Calculated properties

Formula; Space group; Theory; a-axis lattice constant [angstrom]; Unit cell dimension c [angstrom]; measured
Tl4PbTe3; I4/mcm, no. 140; r2SCAN; 8.959; 13.329; a = 8.841, c = 13.056 Å (tetragonal, X-ray diffraction)